DFT results

Crystal, Space group, Case, Method, Result, measured
γ-CuTi, P4/nmm, -3% isotropic strain within the (110) plane, EAM (force field), average volume per atom 14.2 Å3/atom, unstrained CuTi (P4/nmm): volume 14.22 Å³/atom (diffraction)
ordered Ba₀.₅Sr₀.₅ScTe₃, Cm, -, PET-OMat-S (machine-learned potential), formation enthalpy -1.24 eV atom⁻¹, -